KV₂O₄(IO₃)₃ [Ima2, #46], r²SCAN-relaxed geometry by mTASK => computed smallest valence-to-conduction band separation at the same k-point 2.15 eV
Ba₃NiTa₂O₉ [P3̄m1, #164] by revPBE => electronic dielectric constant 5.30
Sc₅Ge₃ [P6₃/mcm, #193] by revPBE => unit-cell parameter a 8.017 angstrom, lattice constant c 5.954 angstrom [experiment: a = 7.939, c = 5.883 Å (Mn5Si3 type, x-ray diffraction)]
cubic PbF₂ by r2SCAN => longitudinal elastic wave velocity 3.74 km s⁻¹, Debye temperature θD 229 K [experiment: longitudinal speed of sound 3.407 km/s (fluorite, single crystal, 298 K, Hill average of single-crystal constants, resonance), Debye temperature 218.8 K (fluorite, 298 K, from elastic constants, from room-temperature elastic constants, Hill average, resonance)]
Ag₂MoI₄O₁₄ [C2/c, #15], r²SCAN-relaxed geometry by HSE06 with spin-orbit coupling => computed smallest valence-to-conduction band separation at the same k-point 3.26 eV
Ni2In-type MnPtGa by RPBE => E_form -0.49 eV/atom
Li2In2SiS6 [Cc], on the r2SCAN structure by QSGW => computed band-gap energy 4.48 eV [experiment: band gap 3.61 eV (powder)]
B2 TiRu [Pm3̄m, #221] by r²SCAN+rVV10 => E_form -0.84 eV/atom [experiment: formation enthalpy -154 kJ/mol, or -0.7981 eV/atom (calorimetry)]
EuPd₂Si₂ [I4/mmm, #139] by rVV10 => spin magnetic moment of Eu 6.63 Bohr magnetons
GdCd4O(BO3)3 [Cm] by vdW-DF2 => computed smallest valence-to-conduction band separation at the same k-point 1.84 eV
Heusler Pd₂ZrAl [Fm3̄m, #225] by PBE => E_form -0.81 eV/atom
K₄Ge(P₂S₆)₂ [C2/c, #15] by HSEsol => computed band-gap energy 3.25 eV [experiment: K4Ge(P2S6)2 (monoclinic): band gap 3.0 eV (single crystal)]
cubic EuTiO₃ by r²SCAN+rVV10 (remark: in its own antiferromagnetic order) => net magnetic moment μ 0.00 μB/atom [experiment: EuTiO3 (perovskite, slightly tetragonal at low temperature, I4/mcm): saturation moment per atom 1.346 μB (powder, SQUID magnetometry)]
CsOs2O6 [Fd-3m] by HSE06+D3 => volume per atom 14.3 Å^3/atom
claudetite (As₂O₃) [P2₁/c, #14] by BLYP (remark: it relaxed far from the starting structure) => volume per atom 28.2 Å^3/atom [experiment: volume 16.56 Å³/atom (diffraction)]
NbFeSb half-Heusler by PBE+U => net magnetic moment μ 0.00 μB/atom